Simulation summary

| Formula | Space group | System | Theory | Remark | Result | experiment |
|---|---|---|---|---|---|---|
| tetragonal TiTe₃ | P4/mmm, tetragonal | +2% biaxial (110) strain at constant perpendicular cell length | vdW-DF2 | - | density of states within about 0.2 eV of the Fermi level 0.771 states/eV per atom; mean Fermi velocity 5.188 10⁵ m/s; spin polarisation near the Fermi level 61.89 %; largest spin moment on one atom 1.964 μB | - |
| monoclinic K₃RhClF₅ | Cm, monoclinic | - | PET-MAD-S 1.6 (machine-learned potential) | - | volume 21 Å³ per atom | - |
| orthorhombic WTi₃O₈ | Immm, orthorhombic | (001)-plane biaxial strain: -2.4% | r²SCAN | - | net magnetic moment 0.1 μB per atom | - |
| monoclinic C₇H₁₂Cl₆N₆O₆ | C2, monoclinic | pressurized to 1 GPa | r2SCAN+D3(BJ) | - | longest distance from C to its first shell of neighbours 1.788 Å; change in volume -5.254 % | - |
| monoclinic Ca₂GeS₄ | P2₁/m, monoclinic | - | HSE | - | shortest distance from Ca to its first shell of neighbours 2.827 Å; longest distance from Ca to its first shell of neighbours 2.985 Å | - |
| tetragonal CoPd₂PtNi₄ | P4/mmm, tetragonal | - | SevenNet-l3i5 (machine-learned potential) | - | volume 13 Å³ per atom | - |
| Pb2MgGeS4 | Pmm2 | - | r²SCAN | doubtful | mean electron effective mass 0.12 electron masses | - |
| ψ-Au₃In₂ | - | - | GGA-PBEsol | - | density of states within about 0.2 eV of the Fermi level 0.267 states/eV per atom | - |
| rhombohedral Sn₂SBr₂ | R3̄m, rhombohedral | - | RPA@r2SCAN | - | formation energy -0.7 eV per atom | - |
| AgCrF5 | Immm | spins ferromagnetic | r²SCAN | - | computed band gap 0.0 eV | - |
| Ag3InP2O8 | C2/m | -1.5% biaxial strain in the (001) plane | AK13 | - | computed band gap 2.6 eV | - |
| orthorhombic RhIn₂ | Fmmm, orthorhombic | - | PBEsol+DMFT | - | largest lasting moment of a d shell in the paramagnet 0.057 μB; largest instantaneous moment of a d shell 1.126 μB; mass enhancement of the quasiparticles 1.063 | - |
| beta-Li₃PO₄ | Pmn2₁, orthorhombic | under uniaxial strain of -3% in the [100] direction | TPSSh | - | computed smallest direct gap 7.412 eV | unstrained Li3PO4 (γ, Pnma): band gap = 8.0 eV (single crystal) |
| tetragonal MgTaNi₂ | P4/mmm, tetragonal | - | LDA (VWN) | - | density of states within about 0.2 eV of the Fermi level 0.580 states/eV per atom; mean Fermi velocity 3.809 10⁵ m/s | - |
| triclinic C₁₀HgMn₂O₁₀ | P1̄, triclinic | - | rVV10 | - | volume 15 Å³ per atom | volume = 16.19 Å³/atom (diffraction) |
| monoclinic Zn₄TeSSe₂ | Cm, monoclinic | under uniaxial strain of +2.4% in the [010] direction, other dimensions fixed | GGA-PBEsol | - | energy relative to the unstrained cell 3.285 meV/atom; uniaxial stress, positive in tension 2.296 GPa | - |
| tetragonal BaLaTi₂C₅ | P4/mmm, tetragonal | - | HSE | doubtful: it includes the strain energy of another functional's geometry | formation energy 0.5 eV per atom | - |
| V5W3Pd4 | Imm2 | - | GGA-PBEsol | - | volume 14 Å³ per atom | - |
| orthorhombic NiIr₅ | Cmmm, orthorhombic | (001)-plane biaxial strain: +2% | WC | - | density of states within about 0.2 eV of the Fermi level 1.276 states/eV per atom | - |
| CoIrGeSi3 | R3m | - | RPA@r2SCAN | - | formation energy -0.3 eV per atom | - |
| monoclinic Ca₄SnGeS₆ | C2/m, monoclinic | - | r²SCAN | - | formation energy -1.7 eV per atom | - |
| tetragonal K₃NbO₄ | I4̄2m, tetragonal | - | r²SCAN | - | elastic constant C33 43.40 GPa; elastic constant C44 13.47 GPa; Poisson's ratio (Hill average) 0.370; longitudinal speed of sound in a polycrystal 4.343 km/s; transverse speed of sound in a polycrystal 1.971 km/s; elastic Debye temperature 237.2 K | - |
| Au8Ag | I4/mmm | -0.5% uniaxial strain along [110] | HISS | - | density of states within about 0.2 eV of the Fermi level 0.220 states/eV per atom | - |
| tetragonal RbSbV₂O₆ | I4̄2m, tetragonal | - | r²SCAN | - | volume 11 Å³ per atom | - |